## vacancy-ordered double perovskite Cs<sub>2</sub>TeBr<sub>6</sub> [Fm-3m]
HSE06, on r²SCAN+rVV10's cells results
dE_g/dP (HSE06): -157.7 meV per GPa

## La4ZnAl3 [Amm2]
DFT-r2SCAN results
volume per atom: 29.2 Å^3/atom

## Mn<sub>2</sub>BaKO<sub>5</sub> [Immm]
DFT-r2SCAN results
calculated band gap E<sub>g</sub>: 0.61 eV

## PbSiO<sub>3</sub> [P2<sub>1</sub>/c]
DFT-HSE06 results
calculated band gap E<sub>g</sub>: 4.47 eV

## VRhO<sub>4</sub> [Cmmm]
DFT-r2SCAN results
volume per atom: 10.0 Å^3/atom

## VO<sub>2</sub>F [P2<sub>1</sub>/c]
r²SCAN, of the electrons alone, at long wavelengths results
RI: 2.108
optical anisotropy Δn: 0.595

## CsO2 [Fmmm]
r²SCAN+U results
theoretical density: 3.80 g/cm3
experimental value: CsO2 (I4/mmm): density = 3.8 g/cm³ (298 K)

## FeOsCl8 [P2/c]
r²SCAN+U+rVV10 results
theoretical density: 3.65 g/cm3
ΔE vs. competing phases: 47 meV/atom

## Pt<sub>2</sub>EuCa [Cmcm]
DFT-r2SCAN results
magnetic moment per atom: 0.00 μB per atom

## TiWC2 [P63/mmc], compare: mixture
BEEF-vdW against the same mixture results
ΔE vs. competing-phase mixture (BEEF-vdW): -7 meV/atom

## Ta<sub>2</sub>O<sub>5</sub> [I4<sub>1</sub>/amd]
DFT-r2SCAN results
theoretical density: 7.60 g/cm3
ΔE vs. competing phases: -109 meV/atom
cohesive energy per atom: 7.39 eV atom⁻¹
experimental value: Ta2O5 (rhombic): density = 8.2 g/cm³, cohesive energy = 7.1745 eV per atom (0 K)

## Fe<sub>4</sub>KO<sub>7</sub> [P312]
r²SCAN+U results
maximum local moment m<sub>max</sub>: 3.81 μB
net magnetization: 0.00 T
absolute value of the spin polarization at E<sub>F</sub>: 0.0 %
ferromagnetic stabilization energy relative to the lowest competing magnetic order: -261 meV per magnetic atom

## GaMnY [P-62m]
DFT-PBE results
magnetic moment per atom: 0.00 μB per atom

## Re<sub>2</sub>HfBa<sub>3</sub>O<sub>9</sub> [Cmmm]
DFT-r2SCAN results
magnetic moment per atom: 0.00 μB per atom

## NiO(OH) [Pmn21]
r²SCAN+U+rVV10 results
E<sub>f</sub>: -1.02 eV atom⁻¹
experimental value: NiO(OH) (phase not stated): formation enthalpy = -391.2 kJ/mol (298 K)

## BeB<sub>2</sub>O<sub>4</sub> [I-42d]
DFT-r2SCAN results
B<sub>0</sub>: 291 GPa

## ReTaB [P-62m]
DFT-PBE results
elastic shear modulus: 175 GPa
tensile modulus: 442 GPa

## Ag2AuIn4Pb2 [I4/mmm]
DFT-r2SCAN results
magnetic moment per atom: 0.00 μB per atom

## Ni<sub>6</sub>BaSb<sub>2</sub> [Cmcm]
DFT-r2SCAN results
maximum local moment m<sub>max</sub>: 0.82 μB
net magnetization: 0.15 T
absolute value of the spin polarization at E<sub>F</sub>: 25 %
ferromagnetic stabilization energy relative to the lowest competing magnetic order: 5 meV per magnetic atom

## L12 Ru<sub>3</sub>Nb
DFT-r2SCAN results
B<sub>0</sub>: 288 GPa

## SnAuCs<sub>2</sub> [I-42m]
DFT-r2SCAN results
volume per atom: 52.2 Å^3/atom

## CsCl-type RuV, spin polarisation off
DFT-r2SCAN results
elastic shear modulus: 86 GPa
tensile modulus: 234 GPa

## SnPtTh [F-43m]
DFT-PBEsol results
theoretical density: 11.86 g/cm3

## TaPaRb<sub>2</sub>Se<sub>6</sub> [P-3m1], spin polarisation off
r²SCAN+rVV10 results
volume per atom: 31.3 Å^3/atom

## ZrCrP [P4/nmm]
DFT-r2SCAN results
volume per atom: 15.4 Å^3/atom

## Fe<sub>4</sub>BaS<sub>5</sub> [C2/m]
DFT-r2SCAN results
maximum local moment m<sub>max</sub>: 3.16 μB
net magnetization: 0.00 T
ferromagnetic stabilization energy relative to the lowest competing magnetic order: -167.6 meV per magnetic atom

## Ba<sub>2</sub>(OH)<sub>4</sub>·3H<sub>2</sub>O [Pm]
r²SCAN+rVV10 results
calculated band gap E<sub>g</sub>: 4.30 eV

## delafossite GaCuO<sub>2</sub> [R-3m], spin polarisation off
DFT-r2SCAN results
B<sub>0</sub>: 175 GPa
experimental value: GaCuO2 (delafossite, R-3m): bulk modulus = 202 GPa (powder)

## Co<sub>2</sub>Sr<sub>3</sub>O<sub>7</sub> [P-1]
r²SCAN+U results
theoretical density: 3.91 g/cm3

## N<sub>2</sub>O<sub>4</sub>Cl<sub>2</sub> [P2<sub>1</sub>/c]
r²SCAN+D4 results
magnetic moment per atom: 0.00 μB per atom

## L21 SnMnCu<sub>2</sub>
DFT-PBE results
E<sub>f</sub>: 0.11 eV atom⁻¹

## Bi<sub>3</sub>O<sub>4</sub>Cl [C2/c]
DFT-HSE06 results
calculated E<sub>g</sub> (direct): 3.55 eV